First-principles data

Q: What does PET-OMat-S (machine-learned potential) give for B2SnTe4 in I422?
A: The bulk modulus is 36 GPa.

Task: estimate the LDA result for Mn2GeAl in P4/mmm.
Answer: orbital moment of the most magnetic element 0.036 μB

Q: What does MACE-MPA-0 (machine-learned potential) give for FeMnNi5Pd in Amm2?
A: The shear modulus (Hill average) is 92.33 GPa, the Young's modulus (Hill average) is 238.4 GPa, the Poisson's ratio (Hill average) is 0.291, the longitudinal speed of sound in a polycrystal is 5.944 km/s, the transverse speed of sound in a polycrystal is 3.228 km/s and the elastic Debye temperature is 468.8 K.

Q: What does HSE06 give for Sc5Ag4Al in P4/mmm?
A: The formation energy is -0.3 eV per atom.

In the lab, unstrained Cu4KS3 (P4/mmm) shows a band gap of 0 eV (metallic, no gap).
Task: estimate the LDA result for Cu4KS3 in P4/mmm (+2% biaxial strain in the (001) plane, other dimensions held).
Answer: calculated band gap 0.0 eV

Task: estimate the LDA result for SrNbPO2 in P4/mmm.
Answer: density of states within about 0.2 eV of the Fermi level 0.126 states/eV per atom

Task: estimate the PBEsol result for H12O9TeZn in R3 (at 3 GPa).
Answer: electron effective mass 1.63 electron masses

Task: estimate the HSE06+BSE result for N3Cl in Cmc21 (at 4 GPa).
Answer: binding energy of the lowest direct exciton 2.545 eV and energy of the lowest bright exciton 2.826 eV

Task: estimate the PBEsol result for Ge2Hf2V in P4/mbm (remark: without LO-TO splitting).
Answer: highest zone-center phonon 291 cm⁻¹

Task: estimate the MACE-MPA-0 (machine-learned potential) result for Mn5V3 in Cmmm.
Answer: formation energy -0.2 eV per atom

Q: What does r2SCAN+D3(BJ) give for C22H32Te4 in P-1?
A: The bulk modulus is 10 GPa.

Q: What does r2SCAN give for La2CuIrAs2O2 in P-4m2 (-1.5% biaxial strain in the (001) plane)?
A: The lattice constant a is 4.084 Å, the lattice constant c is 8.655 Å, the density is 8.229 g/cm³, the mean distance to the nearest neighbour is 2.407 Å, the shortest distance from Ir to its first shell of neighbours is 2.437 Å and the longest distance from Ir to its first shell of neighbours is 2.437 Å.

Task: estimate the LDA result for Pd5AuBi in P4/mmm.
Answer: calculated band gap 0.0 eV

Task: estimate the GFN1-xTB (tight binding) result for C4HfTi3 in Cmmm (-3% biaxial strain in the (001) plane).
Answer: volume 10 Å³ per atom

Q: What does r2SCAN give for MgO2Zn in P3m1 (+1.5% uniaxial strain along [11-20])?
A: The volume is 12 Å³ per atom.

Q: What does HSE06 give for Co4IrTa in F-43m (-0.75% biaxial strain in the (001) plane)?
A: The magnetic moment is 1.3 μB per atom.

As measured, unstrained AlAs (zincblende, F-43m) has a bulk modulus of 77 GPa.
Task: estimate the PET-OMat-S (machine-learned potential) result for SC16 AlAs (on the lattice of GaAs).
Answer: bulk modulus 60 GPa

Q: What does r2SCAN give for CdHfPd2 in Fm-3m?
A: The formation energy is -0.6 eV per atom.

In the lab, C10H10Fe (P21/c) shows a highest zone-centre phonon of 3101 cm⁻¹ (single crystal, 295 K, ATR-FTIR).
Q: What does HSE06+D3(BJ) give for C10H10Fe in P21/c (remark: without LO-TO splitting)?
A: The highest zone-center phonon is 3278 cm⁻¹.

Task: estimate the PET-MAD-S 1.6 (machine-learned potential) result for AlC2SeTi4 in P-6m2.
Answer: volume 14 Å³ per atom

Task: estimate the PBEsol result for Hg5S3Se2 in Cm (+1.6% uniaxial strain along [010]).
Answer: energy relative to the unstrained cell 0.872 meV/atom and uniaxial stress, positive in tension 0.680 GPa

Q: What does OFR2 give for Au7V in I4/mmm?
A: The calculated band gap is 0.0 eV.

Q: What does PBEsol give for CuHfTi in P4/nmm (+1.5% biaxial strain in the (110) plane)?
A: The volume is 17 Å³ per atom.

Q: What does PBEsol+D3(BJ) give for CSe2 in R-3c (at 1 GPa)?
A: The calculated band gap is 2.2 eV.

Q: What does r2SCAN+SOC give for InNNb3 in Cmcm?
A: The density of states within about 0.2 eV of the Fermi level is 0.654 states/eV per atom.

Task: estimate the r2SCAN result for B4CrMoNb4 in P4/m.
Answer: density of states within about 0.2 eV of the Fermi level 0.318 states/eV per atom, shear modulus (Hill average) 199.4 GPa, Young's modulus (Hill average) 480.6 GPa, elastic constant C11 546.1 GPa, elastic constant C12 121.4 GPa and elastic constant C13 151.2 GPa

Q: What does HSE06 give for C3H9Br2IO in C2/c (remark: doubtful: the k-points may have missed a band edge, or a crossing of bands)?
A: The calculated smallest direct gap is 3.616 eV.

Task: estimate the PBEsol result for CN4NbZr4 in R3m (+1.2% biaxial strain in the (0001) plane) (remark: doubtful: the k-mesh, or the interpolation on it, may be too coarse).
Answer: density of states within about 0.2 eV of the Fermi level 0.322 states/eV per atom

Q: What does SCAN0 give for Ag2S2SnTe in Cmc21 (+1% uniaxial strain along [100])?
A: The calculated band gap is 2.0 eV.

Task: estimate the LDA+SOC result for Cu2GaGe3Sr2 in Amm2.
Answer: density of states within about 0.2 eV of the Fermi level 0.425 states/eV per atom

Task: estimate the r2SCAN result for Ca2ZrPdO6 in Fm-3m (remark: doubtful).
Answer: hole mass (harmonic mean over directions) 1.935 m_e

Q: What does r2SCAN+D3(BJ) give for Li2MgHgF6 in P4/mmm?
A: The volume is 15 Å³ per atom.